PBE0 run on trigonal ordered MoSSe0.25Te0.75 (P3m1, no. 156) finished: computed band gap = 1.13 eV
DFT (PBE) run on hexagonal Sc2SeTe2 (P-6m2, no. 187), ε_biax = -2% in the (0001) plane finished: lattice constant a = 4.276 Å, lattice constant c = 9.400 Å, density = 4.732 g/cm³, mean distance to the nearest neighbour = 2.780 Å, shortest distance from Sc to its first shell of neighbours = 2.469 Å, longest distance from Sc to its first shell of neighbours = 3.011 Å
DFT (PBEsol) run on monoclinic ordered Mg0.25Cd0.75S0.5Se0.5 (Cm, no. 8), ε_biax = -2% in the (001) plane finished: mean electron effective mass = 0.12 electron masses
DFT (PBEsol) run on zinc-blende mercuric selenide (F-43m, no. 216) (remark: without LO-TO splitting) finished: highest zone-center phonon frequency = 124 cm⁻¹ [measured: highest zone-centre phonon = 133 cm⁻¹ (90 K, Raman scattering)]
DFT (PBEsol) run on tetragonal Y2In3N5 (I4/mmm, no. 139) finished: lowest optical phonon at the zone centre (negative if imaginary) = 84.18 cm⁻¹
DFT (PBEsol) run on orthorhombic TaNbO5 (Amm2, no. 38) finished: density = 6.131 g/cm³
DFT (PBEsol) run on SnNiBr4, two-dimensional crystal (remark: doubtful) finished: work function = 5.59 eV
mBJ run on rhombohedral CsBiO2 (R-3m, no. 166) finished: hole mass (harmonic mean over directions) = 1.998 m_e
PET-MAD-S 1.6 (machine-learned potential) run on InBPAs (R3m) (remark: without LO-TO splitting) finished: highest zone-center phonon frequency = 804 cm⁻¹
LDA+U run on cubic potassium manganese trifluoride finished: computed band gap = 3.75 eV
HSE06@PBE run on InGa2Al3P6 (Pm) finished: computed band gap = 2.15 eV
rev-vdW-DF2 run on VS2 (P-3m1) (remark: without LO-TO splitting) finished: highest zone-center phonon frequency = 437 cm⁻¹ [measured: highest zone-centre phonon = 390 cm⁻¹ (powder, 5 K, far-infrared absorption in a CsI pellet)]
SCAN run on CdZn3O4 (P3m1) finished: hole mass (harmonic mean over directions) = 0.401 m_e
revTPSS run on rock-salt barium sulphide finished: volume = 33.0 Å³ per atom [measured: volume = 32.58 Å³/atom (diffraction)]
rigid-ion Morse (force field) run on Zr3TiO8 (Amm2), at 8 GPa (remark: doubtful) finished: volume = 10.5 Å³ per atom
DFT (LDA) run on trigonal TaSi2C3 (P3m1, no. 156) finished: density of states within about 0.4 eV of the Fermi level = 0.267 states/eV per atom
PW91 run on trigonal In6P3As2Sb (P3m1, no. 156), ε_biax = -1.5% in the (0001) plane finished: volume = 28.8 Å³ per atom
DFT (PBEsol) run on orthorhombic ordered In0.5Ga0.5As0.5Sb0.5 (Ima2, no. 46) finished: energy relative to the Pmm2 order = 1.589 meV/atom
MACE-MPA-0 (machine-learned potential) run on layered perovskite Sr2RuO4 (I4/mmm), -2.25% biaxial strain in the (001) plane, other dimensions held finished: energy relative to the unstrained cell = 13.77 meV/atom, mean in-plane stress, positive in tension = -7.662 GPa
HSE06@PBE run on monoclinic ordered LiCl0.75Br0.25 (C2/m, no. 12), ε_biax = +3% in the (001) plane finished: computed band gap = 6.65 eV
DFT (PBE) run on CdGe2Br6 (P-3m1) (remark: doubtful) finished: hole mass (harmonic mean over directions) = 1.666 m_e
GFN1-xTB (tight binding) run on trigonal ordered NbS0.5Se1.5 (P3m1, no. 156) finished: lowest optical phonon at the zone centre (negative if imaginary) = -38.17 cm⁻¹
DFT (PBEsol) run on orthorhombic Mo2RuN3 (Cmc21, no. 36) finished: formation energy = -0.27 eV per atom
rev-vdW-DF2 run on monoclinic gallium(II) selenide (GaSe) (C2/m, no. 12) finished: volume = 24.9 Å³ per atom [measured: GaSe (P63/mmc): volume = 24.13 Å³/atom (diffraction)]
PET-MAD-S 1.6 (machine-learned potential) run on TiMoCN (P3m1) finished: elastic constant C44 = 128.5 GPa
DFT (LDA) run on rhombohedral KSbS2 (R-3m, no. 166) finished: lowest optical phonon at the zone centre (negative if imaginary) = 68.56 cm⁻¹
PET-OMAD-S (machine-learned potential) run on Li2AgBi (P4/mmm), P4/mmm order with 67% unlike pairs finished: energy relative to the Fm-3m order = 29.39 meV/atom
PET-OMAD-S (machine-learned potential) run on LaIrP (I41md), -2.25% biaxial strain in the (110) plane (remark: without LO-TO splitting) finished: highest zone-center phonon frequency = 370 cm⁻¹
DFT (LDA) run on rhombohedral SnCdSeTe (R3m, no. 160) finished: volume = 26.1 Å³ per atom
EAM (force field) run on monoclinic Pt2AuAg (P2/m, no. 10), ε_biax = -1.5% in the (001) plane finished: volume = 15.4 Å³ per atom
DFT (r2SCAN) run on CsFeS2 (Immm) finished: lattice constant a = 5.462 Å, lattice constant b = 7.198 Å, lattice constant c = 12.06 Å, density = 3.543 g/cm³, mean distance to the nearest neighbour = 2.550 Å, shortest distance from S to its first shell of neighbours = 2.227 Å [measured: a = 5.42, b = 7.13, c = 11.92 Å (diffraction, on the paper's own axes), density = 3.64 g/cm³ (X-ray density, X-ray diffraction)]
DFT (PBE) run on PdPtSe2S2, two-dimensional crystal, uniaxial strain εxx = +0.75%, x ∥ shortest lattice vector finished: ionization potential = 5.35 eV